Computed values

Y2HfSiO7 (Cm)
functional: MACE-MPA-0 (machine-learned potential)
remark: without LO-TO splitting
highest Γ-point phonon frequency: 903 1/cm

NaTaS3 (R3c)
functional: vdW-DF-cx
remark: without LO-TO splitting
highest Γ-point phonon frequency: 481 1/cm

NaGaS2 (I4/mcm)
functional: PET-OMat-S (machine-learned potential)
remark: without LO-TO splitting
highest Γ-point phonon frequency: 374 1/cm

GdN (Fm-3m), +1% biaxial strain in the (110) plane
functional: PET-OMat-S (machine-learned potential)
remark: without LO-TO splitting
highest Γ-point phonon frequency: 80 1/cm

AgF2H (R-3m)
functional: SevenNet-l3i5 (machine-learned potential)
remark: without LO-TO splitting
highest Γ-point phonon frequency: 1270 1/cm

diamond (carbon), +3.6% biaxial strain parallel to (001), zero out-of-plane strain
functional: DFT-PBE
remark: without LO-TO splitting
highest Γ-point phonon frequency: 1238 1/cm
expt.: unstrained C (diamond, Fd-3m): highest zone-centre phonon 1332 cm⁻¹ (single crystal, T2g, Raman)

GaAl2PAs2 (P3m1)
functional: DFT-PBEsol
remark: without LO-TO splitting
highest Γ-point phonon frequency: 410 1/cm

antifluorite dimagnesium plumbide
functional: vdW-DF2
remark: without LO-TO splitting
highest Γ-point phonon frequency: 195 1/cm

Ru2IrNi (P-6m2)
functional: PET-OMat-S (machine-learned potential)
remark: without LO-TO splitting
highest Γ-point phonon frequency: 249 1/cm

Sr3Zr2HfO9 (P4/mmm)
functional: SevenNet-l3i5 (machine-learned potential)
remark: without LO-TO splitting
highest Γ-point phonon frequency: 749 1/cm

CuPt2FeO4 (C2/m)
functional: PET-OMat-S (machine-learned potential)
remark: doubtful: it relaxed to a cell whose proportions differ from the given one's by over 8%; without LO-TO splitting
highest Γ-point phonon frequency: 623 1/cm

SiGe (R3m), (0001) plane strained biaxially by +2.4%
functional: DFT-PBEsol
remark: without LO-TO splitting
highest Γ-point phonon frequency: 434 1/cm
expt.: Si0.5Ge0.5 (diamond-type random alloy, Fd-3m): highest zone-centre phonon 490 cm⁻¹ (film, 300 K, Raman scattering)

MoS2 (molybdenum(IV) sulfide), free-standing 2D crystal, strained +1.2% along both in-plane axes
functional: PET-OMat-S (machine-learned potential)
remark: without LO-TO splitting
highest Γ-point phonon frequency: 454 1/cm

L10 CuNi, uniaxial strain ε = +1% along [100]
functional: PET-MAD-S 1.6 (machine-learned potential)
remark: without LO-TO splitting
highest Γ-point phonon frequency: 290 1/cm

Ag2CuSn (Pmn21)
functional: DFT-PBEsol
remark: without LO-TO splitting
highest Γ-point phonon frequency: 189 1/cm

Ge3Si5 (Cmm2), -1.6% uniaxial strain along [010]
functional: MACE-MPA-0 (machine-learned potential)
remark: without LO-TO splitting
highest Γ-point phonon frequency: 409 1/cm

SnSi2Ge3 (Imm2), +2.4% biaxial strain parallel to (001), zero out-of-plane strain
functional: DFT-PBE
remark: without LO-TO splitting
highest Γ-point phonon frequency: 361 1/cm

ZrTe2 (zirconium(IV) telluride), free-standing 2D crystal, uniaxial Δa/a0 = +1%, with a the shortest lattice vector
functional: DFT-PBE
remark: without LO-TO splitting
highest Γ-point phonon frequency: 209 1/cm

MoTe2 (molybdenum(IV) telluride), free-standing 2D crystal, strained +2% along both in-plane axes
functional: DFT (LDA)
remark: without LO-TO splitting
highest Γ-point phonon frequency: 298 1/cm

BiInSe3, sheet, +1.6% biaxial strain in its plane
functional: DFT-PBE
remark: without LO-TO splitting
highest Γ-point phonon frequency: 181 1/cm

CrTi6C4Nb (P-6m2)
functional: PET-OMat-S (machine-learned potential)
remark: without LO-TO splitting
highest Γ-point phonon frequency: 679 1/cm

zinc blende indium(III) arsenide
functional: PBE+D3(BJ)
remark: without LO-TO splitting
highest Γ-point phonon frequency: 208 1/cm
expt.: highest zone-centre phonon 216.3 cm⁻¹ (Raman line scan)

Mg2PdAg (P4/mmm)
functional: DFT-r2SCAN
remark: without LO-TO splitting
highest Γ-point phonon frequency: 284 1/cm

W2IrPt (Pmm2)
functional: PET-OMat-S (machine-learned potential)
remark: without LO-TO splitting
highest Γ-point phonon frequency: 185 1/cm